Lattice constant c, by material and method

Ag4SrAs2 (R-3m): calculated: r2SCAN meta-GGA 24.3 Å; DFT (PBE) 24.42 Å | expt.: 24.041 Å (single crystal, single-crystal X-ray diffraction)
CsAgC2 (P42/mmc): calculated: r2SCAN meta-GGA 8.697 Å; DFT (PBEsol) 8.501 Å; HSE06 hybrid DFT 8.965 Å | expt.: 8.528 Å
NaTaN2 (R-3m): calculated: r2SCAN meta-GGA 16.88 Å; DFT (PBEsol) 16.92 Å | expt.: 16.925 Å; 17.013 Å (293 K, powder X-ray diffraction)
2H-WSe2 (P63/mmc): calculated: DFT (PBEsol) 13.22 Å; DFT-LDA 12.82 Å; HSE06 hybrid DFT 14.73 Å | expt.: 12.937 Å (2H)